Simulation summary

MgHgZnTe₃ (Imm2, orthorhombic), +5.4% shear, axes [010] and [001] / MS-B86bl / electron effective mass: 0.08 m_e
Co2AgRu4 (Imm2) / GGA-PBEsol / volume: 13.0 Å³/atom
chromium pentafluoride (CrF₅) (C2/m, monoclinic) / LDA / largest spin moment on one atom: 0.919 μB
Fe₂Pt₂PdNi (P4mm, tetragonal) / LDA / density of states within about 0.2 eV of the Fermi level: 1.128 states/eV per atom / spin polarisation near the Fermi level: -18.18 % / largest spin moment on one atom: 2.702 μB
AgAuNiSn (P3m1), at 2.5 GPa / HSE / calculated band gap: 0.00 eV
AgS₂TaO₇ (Cmcm, orthorhombic) / GW (G₀W₀@PBE) / calculated band gap: 4.37 eV
Sc₂PdCu (Fm3̄m, cubic) / r²SCAN / elastic constant C44: 43.88 GPa / Poisson's ratio (Hill average): 0.338 / longitudinal speed of sound in a polycrystal: 5.096 km/s / transverse speed of sound in a polycrystal: 2.522 km/s / elastic Debye temperature: 324.8 K
Zr₂Hf₂PtSe₁₀ (P3m1, trigonal) / r²SCAN+rVV10 / calculated band gap: 0.37 eV
ordered Al₀.₂₅Ga₀.₇₅Te₀.₇₅Se₀.₂₅ (Cm, monoclinic), +0.5% (001) biaxial strain / PBE0 / calculated smallest direct gap: 2.032 eV
ScAgAlSn (Pmmm, orthorhombic) / r²SCAN / bulk modulus: 86 GPa
ordered MoReS₃.₅Se₀.₅ (P3m1, trigonal) / r²SCAN+D3(BJ) / density of states within about 0.4 eV of the Fermi level: 0.492 states/eV per atom
La₃YSc₂O₆ (C2/m, monoclinic), -0.5% strain applied along the [001] axis / r²SCAN / density of states within about 0.4 eV of the Fermi level: 0.326 states/eV per atom / energy relative to the unstrained cell: 0.232 meV/atom / uniaxial stress, positive in tension: -0.707 GPa
hafnium tetrachloride (HfCl₄) (P2/c, monoclinic), +2% (001) biaxial strain / rVV10 / volume: 27.5 Å³/atom [observed: unstrained HfCl4 (P2/c): volume = 27.35 Å³/atom (diffraction)]
Pb₅Se₅O (C2/m, monoclinic) / GFN1-xTB (tight binding) / volume: 24.7 Å³/atom
Ta₈Pt (I4/mmm, tetragonal) / GGA-PBEsol / volume: 17.3 Å³/atom
Y₃As₂Bi (P3̄m1, trigonal), ordered, space group P3m1, 17% unlike pairs / r²SCAN (remark: doubtful: a label or description may not fit the structure that was computed) / density of states within about 0.4 eV of the Fermi level: 0.137 states/eV per atom / energy relative to the P-3m1 order with 33% unlike pairs: -1.609 meV/atom